r2SCAN meta-GGA predicts that B5PN2Sb2 [Imm2, No. 44] has a density of states within about 0.2 eV of the Fermi level of 0.068 states/eV per atom.
rSCAN gives HfTi2C2 [P6_3/mmc, No. 194] a density of states within about 0.2 eV of the Fermi level of 0.368 states/eV per atom.
r2SCAN meta-GGA gives Ni2Se3 [R-3m, No. 166] a density of states within about 0.2 eV of the Fermi level of 0.602 states/eV per atom.
HSE06 hybrid DFT predicts that TaSiGe [P3_112, No. 151] (under uniaxial strain of -2.4% in the [0001] direction, other dimensions fixed) has a density of states within about 0.2 eV of the Fermi level of 0.271 states/eV per atom, an energy relative to the unstrained cell of 14.08 meV/atom and a uniaxial stress, positive in tension of -12.87 GPa.
BEEF-vdW gives BaCaFeN2 [C2/m] a density of states within about 0.2 eV of the Fermi level of 0.257 states/eV per atom, a spin polarisation near the Fermi level of 62.27 % and a largest spin moment on one atom of 1.490 μB.
HSE06 hybrid DFT gives DyAgCu4 [F-43m, No. 216] (biaxially strained by +2% in the (111) plane, cell otherwise fixed) (remark: doubtful: the cells may be in different spin or electronic states, so their differences needn't come from the stated change) a density of states within about 0.2 eV of the Fermi level of 0.401 states/eV per atom, a spin polarisation near the Fermi level of -25.12 % and a largest spin moment on one atom of 5.110 μB.
SOGGA11 predicts that Ir5CoAl4 [P4/mmm, No. 123] (biaxially strained by +1% in the (001) plane) has a density of states within about 0.2 eV of the Fermi level of 0.539 states/eV per atom, a spin polarisation near the Fermi level of -59.06 %, a largest spin moment on one atom of 2.062 μB, an energy relative to the unstrained cell of 2.662 meV/atom and a mean in-plane stress, positive in tension of 2.892 GPa.
WC gives UPt2Sn [P6_3/mmc, No. 194] a density of states within about 0.2 eV of the Fermi level of 1.607 states/eV per atom, a spin polarisation near the Fermi level of 45.77 % and a largest spin moment on one atom of 1.235 μB.
OFR2 gives PdAg2Sn4 [C2/m, No. 12] a density of states within about 0.2 eV of the Fermi level of 0.360 states/eV per atom.
r2SCAN meta-GGA gives MoCo3Si5 [P3m1, No. 156] a density of states within about 0.2 eV of the Fermi level of 0.211 states/eV per atom, a shear modulus (Hill average) of 95.21 GPa, a Young's modulus (Hill average) of 246.9 GPa, an elastic constant C11 of 340.1 GPa, an elastic constant C12 of 143.6 GPa and an elastic constant C13 of 128.2 GPa.
r2SCAN+D3(BJ)-ATM+SOC gives PtCu5Al4 [P3m1, No. 156] (biaxially strained by -1.2% in the (0001) plane) (remark: doubtful) a density of states within about 0.2 eV of the Fermi level of 0.288 states/eV per atom.
HSE06 hybrid DFT predicts that V3N [P-6m2, No. 187] has a density of states within about 0.2 eV of the Fermi level of 0.777 states/eV per atom and a mean Fermi velocity of 3.167 10⁵ m/s.
rVV10 predicts that Ba3Ge2Si2 [Immm] (at 6 GPa) has a density of states within about 0.2 eV of the Fermi level of 0.534 states/eV per atom.
PBEsol+SOC predicts that OsCoSn4 [I422, No. 97] has a density of states within about 0.2 eV of the Fermi level of 0.576 states/eV per atom.
r2SCAN+SOC gives CrRuIr2 [P4/mmm, No. 123] (remark: doubtful) a density of states within about 0.2 eV of the Fermi level of 0.811 states/eV per atom, a largest spin moment on one atom of 2.547 μB and a largest orbital moment on one atom, in size of 0.058 μB.
PBEsol+SOC gives L10 FeNi [P4/mmm] (+2.4% uniaxial strain along [001], other dimensions held) a density of states within about 0.2 eV of the Fermi level of 0.657 states/eV per atom, a largest spin moment on one atom of 2.586 μB and a largest orbital moment on one atom, in size of 0.053 μB. In the lab, unstrained FeNi (alloy, Fm-3m) shows an ordered moment of 2.6 μB (for Fe, neutron diffuse scattering).